{"formula": "Zn2As3Br", "sg": "Cc, No. 9", "xc": "a calculation of effective masses (r²SCAN on HSE06's structure, without spin-orbit coupling)", "hole mass in the lightest direction [mₑ]": 0.49, "hole mass in the heaviest direction [mₑ]": 1.72, "holes' distance to the next band at their edge [eV]": 0.46, "electrons' least distance to the next band, among the states near their edge [eV]": 0.00, "holes' least distance to the next band, among the states near their edge [eV]": 0.29, "mean mass of the heavier carrier in r2SCAN [mₑ]": 0.87}
{"formula": "V3H", "sg": "C2/m, No. 12", "xc": "r2SCAN", "volume [Å³/atom]": 11}
{"formula": "Nb2O5", "sg": "Pbam, No. 55", "xc": "a learned potential, on a structure that the potential relaxed and DFT didn't", "volume by a learned potential, on a structure that it relaxed and DFT didn't [Å³ per atom]": 12.15, "formation energy by a learned potential, on a structure that it relaxed and DFT didn't [eV per atom]": -2.802, "energy above rivals by a learned potential, on a structure that it relaxed and DFT didn't [meV per atom]": 54, "expt.": "Nb2O5 (C2/c): volume 11.91 Å³/atom (diffraction); Nb2O5 (phase not stated): formation enthalpy -1905.8 kJ/mol"}
{"formula": "PbTiO3", "sg": "R3m", "xc": "r²SCAN, of the electrons alone, at long wavelengths", "birefringence": 0.148, "refractive index": 2.600, "expt.": "PbTiO3 (tetragonal, P4mm): refractive index 2.75 (at 589 nm)"}
{"formula": "Hf2CoCuSn2", "sg": "I-42d", "case": "element: Sn", "xc": "PBEsol, harmonic", "lowest optical phonon at Γ (negative if imaginary) by PBEsol [cm⁻¹]": 84, "highest phonon at Γ without the LO shift by PBEsol [cm⁻¹]": 240, "lowest phonon among the waves that double the cell (negative if imaginary) by PBEsol [cm⁻¹]": 65, "most imaginary phonon (negative, or 0 if there is none) by PBEsol [cm⁻¹]": 0, "top of the phonon spectrum by PBEsol [cm⁻¹]": 261, "mean phonon frequency by PBEsol [cm⁻¹]": 161}
{"formula": "LiBe2P2", "sg": "P-3m1", "xc": "linear response in r²SCAN", "electron-phonon coupling λ": 0.73}
{"formula": "Ca3In", "sg": "Pm-3m, No. 221", "xc": "r2SCAN", "theoretical band gap [eV]": 0.0}
{"formula": "LuYTl2", "sg": "Fm-3m, No. 225", "xc": "r2SCAN", "volume [Å³/atom]": 26}
{"formula": "MgNi3Be2", "sg": "P6/mmm", "xc": "r2SCAN", "volume [Å³/atom]": 11}
{"formula": "Bi2SnSe4", "sg": "C2/m, No. 12", "xc": "r²SCAN+rVV10", "remark": "without LO-TO splitting", "highest zone-center phonon [cm-1]": 164}
{"formula": "K4Pt3", "sg": "R-3m, No. 166", "xc": "r²SCAN+rVV10", "magnetic moment [μB/atom]": 0.0}
{"formula": "Dion–Jacobson layered perovskite CsBa2Ta3O10", "xc": "r2SCAN", "electrons' least distance to the next band, among the states near their edge [eV]": 0.70, "holes' least distance to the next band, among the states near their edge [eV]": 0.00}
{"formula": "CdNiBr4", "sg": "R-3m, No. 166", "xc": "r²SCAN+rVV10", "remark": "the magnetic order is undecided", "largest atomic moment [μB]": 1.55, "magnetisation [T]": 0.15, "lead of parallel spins over the best other order [meV per magnetic atom]": 0.0}
{"formula": "NaMnSb", "sg": "P4/nmm, No. 129", "xc": "r2SCAN", "formation energy [eV/atom]": -0.5}
{"formula": "LaAuSiH", "sg": "P3m1, No. 156", "xc": "PBEsol", "density [g/cm³]": 9.05, "states at Fermi level [per eV per atom]": 0.52}
{"formula": "Li3Pd2H5", "sg": "Immm, No. 71", "xc": "r2SCAN", "formation energy [eV/atom]": -0.4}
{"formula": "BaMnAsF", "sg": "P4/nmm, No. 129", "xc": "r²SCAN+rVV10", "largest atomic moment [μB]": 3.99, "magnetisation [T]": 0.00, "lead of parallel spins over the best other order [meV per magnetic atom]": -437, "expt.": "ordered moment 3.65 μB (tetragonal ZrCuSiAs-type, for Mn, 4 K, neutron powder diffraction)"}
{"formula": "LaPd3Be", "sg": "Pm-3m, No. 221", "xc": "PBEsol", "volume [Å³/atom]": 17}
{"formula": "Li2RhH3", "sg": "Immm", "xc": "r2SCAN", "formation energy [eV/atom]": -0.4}
{"formula": "La3CuSiSe7", "sg": "P63, No. 173", "xc": "r²SCAN+rVV10", "density [g/cm³]": 5.81, "energy above competing phases [meV/atom]": -58, "cohesive energy [eV/atom]": 5.08, "expt.": "density 5.836 g/cm³ (hexagonal, calculated from X-ray cell)"}
{"formula": "LiIrSb", "sg": "P4/nmm, No. 129", "case": "element: Sb", "xc": "PBEsol, harmonic", "root-mean-square displacement of Sb along one axis at 298 K by PBEsol [Å]": 0.091}
{"formula": "BiPO4", "sg": "C2, No. 5", "xc": "at 0 K, r²SCAN", "largest clamped Pockels coefficient r [pm/V]": 19.14, "clamped n³r in the best direction [pm/V]": 141.2, "largest clamped n³r over the permittivity along the field [pm/V]": 8.52}
{"formula": "SrCu3Te3", "sg": "R3m, No. 160", "xc": "r2SCAN", "formation energy [eV/atom]": -0.6}
{"formula": "YNb4TcRu4", "sg": "P4/m", "xc": "r2SCAN", "density [g/cm³]": 9.68, "cohesive energy [eV/atom]": 6.43, "states at Fermi level [per eV per atom]": 0.647}
{"formula": "Li2MgTiO3", "sg": "R3m, No. 160", "xc": "r2SCAN", "formation energy [eV/atom]": -2.4}
{"formula": "AuPbBi", "sg": "I4mm, No. 107", "xc": "isotropic Eliashberg theory in PBEsol", "superconducting temperature by isotropic Eliashberg theory [K]": 4.1}
{"formula": "KVO3", "sg": "P4mm, No. 99", "xc": "r²SCAN+rVV10", "magnetic moment [μB/atom]": 0.0}
{"formula": "Zr5SiSb3", "sg": "P63/mcm, No. 193", "xc": "r2SCAN", "density [g/cm³]": 7.47, "cohesive energy [eV/atom]": 5.42, "states at Fermi level [per eV per atom]": 0.42}
{"formula": "K2NaBP2", "sg": "C2/m", "xc": "HSE06", "band gap by HSE06 [eV]": 2.54}
{"formula": "RbNaAu", "sg": "Pnma, No. 62", "xc": "r²SCAN, from the optical spectrum", "plasma energy of the free electrons [eV]": 2.49}
{"formula": "LiTiNb2In2", "sg": "P4mm, No. 99", "xc": "PBEsol with the coupling to phonons", "Sommerfeld coefficient γ [mJ/(mol K²)]": 16.43}
{"formula": "Ti2MoC3", "sg": "P63/mmc", "xc": "r2SCAN", "density [g/cm³]": 6.24, "energy above competing phases [meV/atom]": -16, "cohesive energy [eV/atom]": 7.07, "states at Fermi level [per eV per atom]": 0.03}